Calculated properties

| Crystal | Space group | System | Functional | Remark | Result | experiment |
|---|---|---|---|---|---|---|
| Ge2Si3C5 | R3m | neutral carbon vacancy (site 2 of 5), simulation box of 40 atoms | DFT-r2SCAN | - | calculated widest band gap in the vicinity of the Fermi level 0.501 eV; calculated ε(lowest unoccupied) − ε(highest occupied) 0.501 eV | - |
| MoSeS | P-3m1 | - | DFT (LDA) | - | calculated widest band gap in the vicinity of the Fermi level 0.580 eV; calculated ε(lowest unoccupied) − ε(highest occupied) 0.580 eV | MoSeS (Janus 1H monolayer, P3m1): optical gap 1.75 eV (monolayer, 77 K, photoluminescence) |
| GeSi5N8 | Pm | neutral interstitial germanium, simulation box of 28 atoms | revTPSS | - | calculated widest band gap in the vicinity of the Fermi level 2.759 eV; calculated ε(lowest unoccupied) − ε(highest occupied) 0.251 eV | - |
| MgZn2O3 | Pmm2 | - | HSE06@PBE | - | calculated widest band gap in the vicinity of the Fermi level 3.149 eV; calculated ε(lowest unoccupied) − ε(highest occupied) 3.149 eV | MgZn2O3 (alloy, P63mc): band gap 3.99 eV (film, optical transmission) |
| LaYTa2O8 | P2 | niobium incorporated on the tantalum sublattice (site 1 of 2), 1/4 substitution | optB88-vdW | - | calculated widest band gap in the vicinity of the Fermi level 3.550 eV; calculated ε(lowest unoccupied) − ε(highest occupied) 3.550 eV | - |
| 2H-AlN | - | neutral interstitial hydrogen, simulation box of 36 atoms | PBE+D3(BJ) | - | calculated widest band gap in the vicinity of the Fermi level 1.929 eV; calculated ε(lowest unoccupied) − ε(highest occupied) 0.097 eV | undoped AlN (adamantine, P63mc): band gap 6.2 eV (300 K) |
| MgZn5O6 | Cm | - | HSEsol | - | calculated widest band gap in the vicinity of the Fermi level 2.663 eV; calculated ε(lowest unoccupied) − ε(highest occupied) 2.663 eV | - |
| MgCdS2 | I-42d | neutral cadmium vacancy, simulation box of 32 atoms | DFT-PBEsol | doubtful: the cell, or its vacuum, may be too small for this result | calculated widest band gap in the vicinity of the Fermi level 1.412 eV; calculated ε(lowest unoccupied) − ε(highest occupied) 0.351 eV | - |
| CdZnS2 | P3m1 | - | GLLB-SC | - | calculated widest band gap in the vicinity of the Fermi level 2.648 eV; calculated ε(lowest unoccupied) − ε(highest occupied) 2.648 eV | - |
| Li2MnN2 | P-3m1 | neutral nitrogen vacancy, simulation box of 45 atoms | DFT-r2SCAN | - | calculated widest band gap in the vicinity of the Fermi level 0.865 eV; calculated ε(lowest unoccupied) − ε(highest occupied) 0.000 eV | - |
| InAl2N3 | P3m1 | - | HSE06@PBE | - | calculated widest band gap in the vicinity of the Fermi level 1.657 eV; calculated ε(lowest unoccupied) − ε(highest occupied) 1.657 eV | - |
| In2GaAl2P5 | R3m | silicon incorporated on the indium sublattice (site 1 of 2), 1/8 substitution | PBE+D3(BJ) | - | calculated widest band gap in the vicinity of the Fermi level 0.991 eV; calculated ε(lowest unoccupied) − ε(highest occupied) 0.000 eV | - |
| Ga2AlInO6 | Cm | - | HSE06+D3(BJ) | - | calculated widest band gap in the vicinity of the Fermi level 3.882 eV; calculated ε(lowest unoccupied) − ε(highest occupied) 3.882 eV | - |
| Al2PAs | R3m | under +1.2% of biaxial strain in the (0001) plane ({111} on the underlying cubic axes) | HSE06@PBE | - | calculated widest band gap in the vicinity of the Fermi level 2.149 eV; calculated ε(lowest unoccupied) − ε(highest occupied) 2.149 eV | - |
| beta-Sn3N4 | - | - | HSEsol | - | calculated widest band gap in the vicinity of the Fermi level 1.000 eV; calculated ε(lowest unoccupied) − ε(highest occupied) 1.000 eV | Sn3N4 (γ, spinel, Fd-3m): band gap 1.55 eV |
| GaAl2P2As | P3m1 | neutral phosphorus-on-arsenic antisite defect, simulation box of 24 atoms | PW91 | - | calculated widest band gap in the vicinity of the Fermi level 1.428 eV; calculated ε(lowest unoccupied) − ε(highest occupied) 1.428 eV | - |
| MoSTe | - | sheet | PW91 | - | calculated widest band gap in the vicinity of the Fermi level 0.935 eV; calculated ε(lowest unoccupied) − ε(highest occupied) 0.935 eV | - |
| AlBN2 | - | carbon incorporated on the nitrogen sublattice (next to 2 B) in a sheet, 1/16 substitution | DFT-HSE06 | doubtful | calculated widest band gap in the vicinity of the Fermi level 2.600 eV; net μ_spin per cell 1 Bohr magnetons | - |
| Ga5AlPAs5 | P3m1 | Te substituting for As (site 4 of 5), 6.67% Te | DFT-r2SCAN | - | calculated widest band gap in the vicinity of the Fermi level 1.062 eV; calculated ε(lowest unoccupied) − ε(highest occupied) 0.000 eV | - |
| monoclinic HfO2 | P2_1/c | copper incorporated on the hafnium sublattice, with 25% copper | PBEsol+U | - | calculated widest band gap in the vicinity of the Fermi level 3.573 eV; calculated ε(lowest unoccupied) − ε(highest occupied) 0.000 eV | undoped HfO2 (monoclinic, P21/c): band gap 6.0 eV (approximate) |
| 2H-WS2 | P6_3/mmc | neutral sulfur-on-tungsten antisite defect, simulation box of 24 atoms | optB88-vdW | - | calculated widest band gap in the vicinity of the Fermi level 0.346 eV; calculated ε(lowest unoccupied) − ε(highest occupied) 0.157 eV | undoped WS2 (2H, P63/mmc): band gap 1.35 eV |
| HgZnSeSO8 | Pm | neutral oxygen vacancy (site 3 of 6), simulation box of 24 atoms | HSE06@PBE | - | calculated widest band gap in the vicinity of the Fermi level 3.289 eV; calculated ε(lowest unoccupied) − ε(highest occupied) 3.289 eV | - |
| BiSb3Se6 | - | sheet | DFT-HSE06 | - | calculated widest band gap in the vicinity of the Fermi level 1.081 eV; calculated ε(lowest unoccupied) − ε(highest occupied) 1.081 eV | - |
| ZrTiO4 | P2/c | V substituting for Zr, 1 in 6 | DFT-HSE06 | doubtful | calculated widest band gap in the vicinity of the Fermi level 3.160 eV | undoped ZrTiO4 (alloy, Pbcn): band gap 3.65 eV (diffuse reflectance at room temperature) |
| Hg4Te3Se | P-43m | - | PBE0 | - | calculated widest band gap in the vicinity of the Fermi level 0.972 eV; calculated ε(lowest unoccupied) − ε(highest occupied) 0.972 eV | - |
| B6P | R-3m | - | DFT-PBE | - | calculated widest band gap in the vicinity of the Fermi level 2.478 eV; calculated ε(lowest unoccupied) − ε(highest occupied) 2.478 eV | band gap 3.4 eV (rhombohedral, 298 K, indirect) |
| Sn2GeS2Se4 | - | neutral sulfur vacancy (next to 2 Ge and 1 Sn) in a sheet, simulation box of 27 atoms | DFT-r2SCAN | - | calculated widest band gap in the vicinity of the Fermi level 0.541 eV; calculated ε(lowest unoccupied) − ε(highest occupied) 0.541 eV | - |
| In2AlAs3 | I-4m2 | - | DFT-r2SCAN | - | calculated widest band gap in the vicinity of the Fermi level 0.786 eV; calculated ε(lowest unoccupied) − ε(highest occupied) 0.786 eV | - |
| Rb4Pd3Ni3S8 | C2 | aluminum incorporated on the nickel sublattice (site 3 of 3), 1/6 substitution | DFT-PBE | - | calculated widest band gap in the vicinity of the Fermi level 0.591 eV; calculated ε(lowest unoccupied) − ε(highest occupied) 0.000 eV | - |
| half-Heusler TiPtSn | - | - | PBEsol0 | - | calculated widest band gap in the vicinity of the Fermi level 2.054 eV; calculated ε(lowest unoccupied) − ε(highest occupied) 2.054 eV | - |
| ZrGeO4 | I41/a | - | HSE06@PBE | - | calculated widest band gap in the vicinity of the Fermi level 5.998 eV; calculated ε(lowest unoccupied) − ε(highest occupied) 5.998 eV | - |
| β-PbO | Pbcm | - | DFT (LDA) | - | calculated widest band gap in the vicinity of the Fermi level 1.714 eV; calculated ε(lowest unoccupied) − ε(highest occupied) 1.714 eV | band gap 2.8 eV (massicot (β), approximate value) |